Computed values

[r2SCAN+SOC] Cu2 Ga1 In1 Te4 (I-4, tetragonal), (110) plane strained biaxially by +2.25%: calculated bandgap energy = 0.21 eV; vs measured: Cu2 Ga1 In1 Te4 (alloy, I-42d): band gap 1.27 eV (film, optical absorption)
[DD-PBE0] rock-salt RbH (Fm-3m): calculated bandgap energy = 5.33 eV; vs measured: band gap 4.91 eV (powder, optical transmission)
[HSE06 hybrid DFT] epsilon-Ti2N (P42/mnm, tetragonal), -3% (110) biaxial strain, out-of-plane dimension fixed: calculated bandgap energy = 0.00 eV
[DD-RSH-CAM] Lu1 O4 Ta1 (P2/c, monoclinic), uniaxial strain ε = +1.6% along [010] (remark: doubtful: the step to a band edge, which was taken from another method's bands, may not hold here): calculated bandgap energy = 7.31 eV
[HSE06 hybrid DFT] Al4 As2 P1 Sb1 (P-42m, tetragonal), uniaxial strain ε = +2.4% along [110]: calculated bandgap energy = 1.18 eV
[HSE06 hybrid DFT] Al3 Mo1 (P63/mmc, hexagonal), fixed TiAl3 cell: calculated bandgap energy = 0.00 eV; vs measured: unstrained Al3 Mo1 (phase not stated): band gap 0 eV (metallic, no gap)
[r2SCAN meta-GGA] Br3 Cs1 In1 (Imm2, orthorhombic): calculated bandgap energy = 3.11 eV
[HSE06 hybrid DFT] Ga2 In1 Sb3 (Pmm2, orthorhombic): calculated bandgap energy = 0.45 eV
[vdW-DF-cx] Mo (Fddd, orthorhombic): calculated bandgap energy = 0.00 eV; vs measured: Mo (Im-3m): band gap 0 eV (a metal, no gap)
[DFT-LDA] ZrSnPtS6 (P3m1), +1.5% shear strain between [1-100] and [0001]: calculated bandgap energy = 0.45 eV
[SG4] Ag1 Cu1 La2 (Amm2, orthorhombic): calculated bandgap energy = 0.00 eV
[DFT (PBEsol)] Al2 As5 B1 Ga2 (R3m, rhombohedral), (10-10) plane strained biaxially by +1.5% (remark: doubtful: the gap is so narrow that the bands may be crossed or inverted): calculated bandgap energy = 0.09 eV